First-principles data

Cs2Ba3(P2O7)2 in P212121
functional: DFT (PBE)
a: 9.062 angstrom
unit-cell edge length b: 9.881 angstrom
c-axis lattice parameter: 18.965 angstrom
measured: a = 9.017, b = 9.606, c = 18.689 Å (296 K, diffraction, on the paper's own axes)

D03 Fe3Al
functional: r2SCAN+D4
a: 5.767 angstrom
measured: a = 5.78 Å (face-centred cubic)

Ba3MgTa2O9 in P-3m1
functional: PBE+D3
a: 5.782 angstrom
c-axis lattice parameter: 7.106 angstrom
measured: a = 5.774, c = 7.095 Å (perovskite, ceramic)

Heusler Pd2TiIn
functional: B3LYP
a: 6.501 angstrom
measured: a = 6.365 Å

Au in Fm-3m
functional: HSEsol
a: 4.079 angstrom
measured: a = 4.08 Å (fcc)

BaNd2Ti3O10 in P2_1/m
functional: revPBE+D3
a: 7.727 angstrom
unit-cell edge length b: 7.622 angstrom
c-axis lattice parameter: 14.346 angstrom
beta: 97.66 °

La3CuGeSe7 in P6_3
functional: r2SCAN meta-GGA
a: 10.784 angstrom
c-axis lattice parameter: 6.198 angstrom
measured: a = 10.62 Å (hexagonal)

hcp Ho
functional: optB86b-vdW
a: 3.546 angstrom
c-axis lattice parameter: 5.517 angstrom
measured: a = 3.564, c = 5.631 Å (hcp, 293 K)

LuCd4O(BO3)3 in Cm
functional: DFT (PBE)
a: 8.005 angstrom
unit-cell edge length b: 15.908 angstrom
c-axis lattice parameter: 3.495 angstrom
beta: 99.99 °

Sr-åkermanite (Sr2MgSi2O7)
functional: DFT-LDA
a: 7.913 angstrom
c-axis lattice parameter: 5.071 angstrom
measured: a = 8.011, c = 5.164 Å (295 K, powder XRD)

Fe3P in I-4
functional: RPBE
a: 9.143 angstrom
c-axis lattice parameter: 4.414 angstrom
measured: a = 9.11, c = 4.463 Å (tetragonal schreibersite-type, single crystal, 300 K, X-ray diffraction)

NiCr2O4 in Fd-3m
functional: BLYP
a: 8.430 angstrom
measured: a = 8.316 Å (spinel, polycrystal, 298 K, x-ray diffraction)

cubic perovskite TlMnCl3 in Pm-3m
functional: AM05
a: 4.960 angstrom
measured: a = 5.02 Å (G0, cubic perovskite, 330 K)

m-GaTe
functional: DFT (PBEsol)
a: 17.331 angstrom
unit-cell edge length b: 4.087 angstrom
c-axis lattice parameter: 10.438 angstrom
beta: 104.11 °
measured: a = 17.404, b = 4.077, c = 10.456 Å (on the paper's own axes)

NH6AsO4 in I-42d
functional: DFT-LDA
a: 7.453 angstrom
c-axis lattice parameter: 7.698 angstrom
measured: a = 7.699 Å (298 K)

CaTaO2N in Pmc2_1
functional: HSEsol
a: 7.730 angstrom
unit-cell edge length b: 5.517 angstrom
c-axis lattice parameter: 5.621 angstrom